Calculated properties

MgAg5 (P-62m, no. 189)
functional: PBEsol
electronic DOS in a window of about ±0.2 eV centered on the Fermi energy: 0.278 states/eV per atom

Be2Zn2STe3 (Pmm2), at 1.5 GPa
functional: HSE06
calculated E_g: 2.35 eV

USi3 (Pm-3m)
functional: HSE06
remark: without LO-TO splitting
highest-frequency Γ mode without LO–TO splitting: 320 cm⁻¹

ScNiO3 (R-3c, no. 167)
functional: SevenNet-0 (machine-learned potential)
lowest zone-center optical phonon frequency (negative if imaginary): -244.2 cm⁻¹

In2GaAl2BAs6 (P1, no. 1), Cm ordered phase, 30% dissimilar pairs
functional: HSE06
calculated E_g: 0.79 eV

Ba3SSe2 (Immm), +4.5% shear strain between [001] and [100]
functional: DD-r2SCANH
calculated E_g: 3.41 eV

Ti3AlN2 (P63/mmc, no. 194)
functional: PBEsol+SOC
electronic DOS in a window of about ±0.4 eV centered on the Fermi energy: 0.462 states/eV per atom

Sn4GeTe5 (I4/mmm, no. 139)
functional: PET-OMAD-S (machine-learned potential)
shear modulus (VRH average): 22.21 GPa
VRH-averaged elastic modulus E: 56.33 GPa
C11: 70.97 GPa
C12: 51.42 GPa
C13: -0.51 GPa
C33: 121.9 GPa

C2H7N3S2 (P-1, no. 2), at 3 GPa
functional: HSE06+D3(BJ)
remark: doubtful: the cell may not be fully relaxed
conduction-band effective mass: 1.50 m0

Al2Ga2SSe5 (Cm, no. 8)
functional: PET-MAD-S 1.6+D3(BJ) (machine-learned potential)
lowest zone-center optical phonon frequency (negative if imaginary): -74.01 cm⁻¹

Al6Se5S (P3m1, no. 156), ε_biax = +3% in the (0001) plane, all other strains zero
functional: HSE06+D3
calculated direct band gap: 2.520 eV
orientationally averaged effective hole mass (harmonic average): 0.642 m0
strain energy per atom: 15.89 meV/atom
direction-averaged in-plane stress σ_ip (positive for tension): 3.328 GPa

SrSnSe2 (Pmc21)
functional: MACE-MPA-0 (machine-learned potential)
enthalpy of formation: -1.26 eV per atom

In5AlN3Sb3 (Amm2, no. 38)
functional: r²SCAN
enthalpy of formation: 0.28 eV per atom

SrNiCl6 (R-3, no. 148)
functional: r²SCAN
remark: doubtful: two programs disagree under PBEsol
orientationally averaged effective hole mass (harmonic average): 3.377 m0

Ga2Te5 (I4/m, no. 87), under uniaxial strain of +3% in the [100] direction, other dimensions fixed
functional: PBEsol
calculated E_g: 0.79 eV
expt.: Ga2Te5 (I4/m): smallest direct gap 1.36 eV (film, optical absorption corrected for scattering)

W2FeB2 (P4/mbm), +1.5% uniaxial strain along [001]
functional: WC
calculated E_g: 0.00 eV

WGeO4 (Pnna)
functional: PET-MAD-S 1.6 (machine-learned potential)
volume per atom: 13.1 A^3/atom

CuOF (Pna21, no. 33)
functional: LDA
remark: doubtful
volume per atom: 10.0 A^3/atom

LaRuMnSi2 (I-4m2, no. 119)
functional: HSE12s
calculated E_g: 0.00 eV

NiPd2Fe (P4/mmm, no. 123), ε_biax = +2% in the (001) plane, all other strains zero
functional: MACE-MPA-0 (machine-learned potential)
strain energy per atom: 12.39 meV/atom
direction-averaged in-plane stress σ_ip (positive for tension): 6.908 GPa

Sr2CuO2Cl2 (I4/mmm, no. 139), [110] axis strained uniaxially by +2%
functional: LDA
electronic DOS in a window of about ±0.2 eV centered on the Fermi energy: 0.137 states/eV per atom
strain energy per atom: 3.496 meV/atom
uniaxial stress (+ tensile, − compressive): 3.405 GPa

MnIr2Al4 (R-3m, no. 166)
functional: PBEsol+SOC
electronic DOS in a window of about ±0.2 eV centered on the Fermi energy: 0.346 states/eV per atom
maximum local spin moment: 2.984 μB
highest atom-resolved orbital moment m_L in absolute value: 0.051 μB

Mg4Hf4Cu3AgAu4 (P-43m)
functional: HSE06
electronic DOS in a window of about ±0.4 eV centered on the Fermi energy: 0.346 states/eV per atom

zinc-blende HgSe (F-43m)
functional: PBEsol
volume per atom: 28.7 A^3/atom
expt.: volume 27.98 Å³/atom (diffraction)